hexagonal La₂O₃ in P3̄m1, +1% uniaxial strain along [1-100] by vdW-DF-cx -> theoretical minimum direct band gap 3.944 eV; vs experimental value: La2O3 (C-form, Ia-3): optical gap = 5.6 eV (film, onset of strong absorption, UV absorption edge)
rhombohedral ordered In₀.₂₅Ga₀.₇₅N in R3m by DFT-PBEsol -> theoretical band gap 0.56 eV; vs experimental value: In0.25Ga0.75N (alloy, wurtzite, P63mc): band gap = 2.71 eV (film, spectroscopic ellipsometry)
Sn3CdSSe3 in R3m by DFT-r2SCAN (remark: doubtful: the gap is so narrow that the bands may be inverted) -> conduction-band effective mass 0.24 mₑ
tetragonal HfTaAg in P4/nmm by HSE12 -> DOS within ~0.2 eV of E_F 0.571 states/eV per atom
BaAg2SiSTe3 in Cm by r2SCAN+rVV10 -> theoretical band gap 0.82 eV
orthorhombic MgY₃N in Pmmm by r2SCAN+SOC -> DOS within ~0.2 eV of E_F 0.682 states/eV per atom
Ba2ScO3F in P4/nmm by DFT-r2SCAN -> atomic volume 16.7 Å³/atom
trigonal Al₂NP in P3m1, at 5 GPa by vdW-DF3-opt1 -> atomic volume 14.6 Å³/atom
rhombohedral Pb₅Ge₂S₅Se₂ in R3m by DFT-PBEsol -> formation energy per atom -0.46 eV per atom
BaSrSn in P4/nmm, on the lattice of BaCaSn by DFT-HSE06 -> theoretical minimum direct band gap 0.336 eV
orthorhombic ordered Al₁.₅Ga₀.₅SbBi in Fmm2 by DFT-HSE06 -> harmonic mean of the directional hole effective masses 0.099 mₑ, largest normal-mode wavenumber at the simulation cell's Brillouin-zone center 322.6 cm⁻¹, mixing energy relative to Ga₂SbBi and Al₂SbBi in the P4̄m2 structure 2.807 meV/atom
monoclinic Y₃Ag₄InTe₈ in C2/m by DFT-PBEsol -> volumetric mass density 5.324 g/cm³, average nearest-neighbour interatomic distance 2.701 Å, lattice constant a 15.34 Å, b-axis lattice constant 8.818 Å, unit-cell edge length c 9.949 Å, cell angle beta (conventional cell) 121.8 deg